Benchmark for orthorhombic BaCeO3 (Pnma)

Band gap
- calculated, PBEsol: 2.23 eV
- calculated, r²SCAN: 2.51 eV
- calculated, r²SCAN+U: 2.51 eV
- calculated, DD-r²SCANH with spin-orbit coupling: 4.42 eV
- calculated, TASK: 2.68 eV
- calculated, r²SCAN+D4: 2.46 eV
- calculated, PBE: 2.20 eV
- calculated, HSE06: 4.13 eV
- expt.: 3.1 eV (optical gap, powder, onset of absorption edge, air-annealed, optical transmission)
- expt.: 4.1 eV (optical absorption)
- expt.: 3.2 eV (perovskite)